r²SCAN+D4 run on hexagonal BaCd3Se4 (P63/mmc, #194), same cell size and shape as BaCa3Se4 finished: calculated smallest direct gap = 0.935 eV
rVV10 run on rhombohedral As2Sb2S3 (R-3m, #166) finished: lowest optical phonon at the zone centre (negative if imaginary) = -83.52 cm⁻¹
PBEsol run on rhombohedral BiFeO3, -0.5% uniaxial strain parallel to [0001] finished: volume = 12 Å³ per atom [lab value: unstrained BiFeO3 (R3c): volume = 12.40 Å³/atom (10 K, diffraction)]
r²SCAN+D3(BJ) run on Ba5TeSe4 (Immm) finished: mean electronic relative permittivity = 4.885, long-wavelength refractive index (mean over directions) = 2.210
PBEsol run on Ta3V (P2/m) finished: electron-phonon coupling constant λ = 1.144, electrons' mean free path at 300 K = 2.286 nm
PET-OMAD-S (machine-learned potential) run on Cd3Zn3S5Se (P3m1) finished: energy of formation = -0.7 eV per atom
r²SCAN run on W2Mo2Si5Ge3 (I4mm) finished: density = 9.071 g/cm³, mean distance to the nearest neighbour = 2.606 Å, lattice constant a = 4.597 Å, lattice constant c = 15.90 Å, mean distance from Ge to its 10 nearest neighbours = 2.663 Å, mean distance from Si to its 10 nearest neighbours = 2.651 Å
HSE06 run on cubic Gd3YO (Pm-3m, #221), P = 0.5 GPa finished: volume = 26 Å³ per atom